monoclinic MgIn₃SnP₅ [Cm, #8], bands: hse06, direction: fastest, kelvin: 300, field: 100, length: 50
functional: ensemble Monte Carlo (on r²SCAN's valleys corrected by HSE06)
peak electron drift velocity: 1.88 10⁷ cm/s
field E at which electron vd reaches 90% of v_max: 11 kV/cm
relative decrease in electron velocity between the peak-velocity field and twice that field: 8 %
average electron velocity over the first 50 nm at 100 kV/cm: 3.07 10⁷ cm/s
MC-simulated electron mobility μn along the applied field: 3000 cm² V⁻¹ s⁻¹

V2Mn5Co2Al3 [I-4m2], (112) surface
functional: r²SCAN
surface energy γ: 2.2 J/m²

La7Po8 [Fm-3m]
functional: r²SCAN+rVV10
incompressibility: 46 GPa

orthorhombic VO (vanadium monoxide) [Pmmn, #59], temperature: 300, mass of: O, mass: 4.0
functional: Boltzmann equation in r²SCAN+U, with O's mass set to 4
mean fractional linewidth ⟨Γ/ω⟩ at T = 300 K from the phonon BTE (r2SCAN+U, one element assigned a different mass): 0.70 %
κC/(κP + κC) at T = 300 K (phonon BTE, r2SCAN+U, mass substitution on one element): 0.00 %
τ_4ph⁻¹/τ_tot⁻¹ of heat-carrying modes (300 K, BTE, r²SCAN+U, modified mass for one element): 12.0 %
Λ50 at 300 K (phonon BTE, r2SCAN+U, mass of one element changed): 130.8 nm

BeSiS3 [C2221]
functional: rev-vdW-DF2
formation enthalpy: -0.8 eV/atom

K16Na2Ni9O18 [I4/mmm]
functional: r²SCAN+U
magnetization M: 0.0 μB per atom

monoclinic MnV₅O₁₂ [C2/m, #12]
functional: PBEsol+U
remark: without LO-TO splitting
highest-frequency Γ mode without LO–TO splitting: 945 cm⁻¹

BSb [P63mc]
functional: HSE06
theoretical VBM–CBM gap: 1.4 eV

Pt3SeS2 [C2/c], temperature: 300
functional: Boltzmann equation in r²SCAN
mean κ_lat at T = 300 K obtained by solving the phonon Boltzmann equation with r2SCAN force constants: 39.11 W m-1 K-1
lowest directional κL at 300 K (r2SCAN, phonon BTE): 37.99 W m-1 K-1
ratio of κL in the most conductive direction to that in the least conductive at 300 K (Boltzmann transport, r²SCAN): 1.07
average phonon linewidth-to-frequency ratio at 300 K from the Boltzmann transport equation with r2SCAN: 0.29 %
wave-like tunneling fraction of the lattice thermal conductivity at 300 K from the Boltzmann transport equation with r2SCAN: 0.30 %

cubic NdN (neodymium nitride) [Fm3̄m, #225]
functional: r²SCAN
modulus of rigidity: 103 GPa
elastic modulus: 250 GPa

triclinic NaPb₂LaSnSe₅ [P1, #1]
functional: r²SCAN with the gap of HSE06, with independent particles
optical constant k of the film at 365 nm: 2.22
n_film(365 nm): 3.90

orthorhombic CsK₂TaTe₄ [Pnma, #62]
functional: r²SCAN+rVV10
modulus of rigidity: 8 GPa
elastic modulus: 20 GPa

HfTa2ON4 [Cmcm], temperature: 300, grain: 20
functional: HSE06
lattice thermal conductivity along the most conductive direction at 300 K from the Boltzmann transport equation with HSE06: 8.74 W m-1 K-1
orientation-averaged phonon thermal conductivity at 300 K excluding phonon-isotope scattering (BTE with the HSE06 hybrid functional): 7.75 W m-1 K-1
four-phonon scattering rate normalized to the total rate for heat-carrying phonons at 300 K (BTE at the HSE06 level): 13.9 %
phonon mean-free-path at a normalised accumulated thermal conductivity of 0.5 at 300 K (Peierls–Boltzmann equation, HSE06): 55.3 nm
κ_lat (a axis, 300 K, HSE06 BTE): 8.74 W m-1 K-1
κph,b (300 K, HSE06 BTE): 7.30 W m-1 K-1

trigonal V₂Os₆C [P3̄m1, #164]
functional: r²SCAN
formation enthalpy: -0.2 eV/atom

hexagonal LiF (lithium fluoride) [P6₃/mmc, #194]
functional: r²SCAN, of the electrons alone, at long wavelengths
n_max − n_min: 0.004
index of refraction (n): 1.365
lab value: LiF (Fm-3m): refractive index = 1.392 (single crystal, visible)

B1 indium monoselenide
functional: r²SCAN+rVV10, from the optical spectrum
plasma frequency of the conduction electrons: 6.66 eV

orthorhombic PbPtSe₃ [Cmcm, #63]
functional: r²SCAN+rVV10
incompressibility: 60 GPa

orthorhombic MgCd₂In₂As₂Se₂S [Imm2, #44]
functional: DD-r²SCANH with spin-orbit coupling
theoretical VBM–CBM gap: 1.3 eV

cubic KLiTlFeF₆ [F4̄3m, #216]
functional: r²SCAN
average volume per atom: 13 Å3/atom

trigonal HfSeS [P3m1, #156], (0001) surface
functional: r²SCAN+D4
surface energy γ: 0.1 J/m²

monoclinic LiMg₆Ga₂AlTe₉ [Cm, #8]
functional: r²SCAN+rVV10
mass density: 4.02 g/cm3
energy relative to competing phases: 36 meV per atom
cohesive energy Ec: 3.19 eV/atom

PtN2 [Pa-3]
functional: r²SCAN
formation enthalpy: 0.3 eV/atom

cubic Bi₁₂GeO₂₀ [I23, #197]
functional: r²SCAN with independent particles and HSE06's gap, at long wavelengths
Δn(ω→0) in the IPA: 0.000
zero-frequency IPA refractive index n(0): 2.30
lab value: refractive index = 2.55

NaGeN [P63mc]
functional: r²SCAN
theoretical VBM–CBM gap: 2.0 eV

Ti4Ag9C3 [R-3m]
functional: r²SCAN
phonon contribution to the resistivity at T = 300 K along the best-conducting axis: 7.60 μΩ·cm

trigonal ZnGeTeO₆ [P312, #149]
functional: r²SCAN, quasi-harmonic to first order
average linear CTE at 300 K (r2SCAN): 8.9 10⁻⁶/K
mean αL (r²SCAN, 300–1000 K): 10.3 10⁻⁶/K
average Grüneisen parameter at 300 K (r2SCAN): 1.35
constant-volume thermal pressure coefficient at 300 K from the r2SCAN functional: 3.69 MPa/K

ZrPdSn [F-43m]
functional: Meep, on r²SCAN with the gap of HSE06
wire-grid polarizer extinction ratio at 365 nm: 40.5 dB
wire-grid transmission for the passed polarisation at 365 nm: 63 %

triclinic CaAsP₂ [P1̄, #2]
functional: r²SCAN
formation enthalpy: -0.7 eV/atom

monoclinic BeGaHfN₃ [Cc, #9]
functional: an optimally tuned hybrid (PBE-based)
optimally tuned αSR: 22.8 %
spatial spread of the Wannier orbital on which the hybrid functional is tuned: 1.74 Å²

ThPo4Te [Cmcm]
functional: r²SCAN+D4
average volume per atom: 42 Å3/atom

tetragonal AlNbO₄ (aluminum niobate) [I4₁md, #109]
functional: r²SCAN
mass density: 4.94 g/cm3
energy relative to competing phases: 58 meV per atom
cohesive energy Ec: 6.58 eV/atom

4H-SnSe2 [P63mc]
functional: r²SCAN+rVV10
magnetization M: 0.0 μB per atom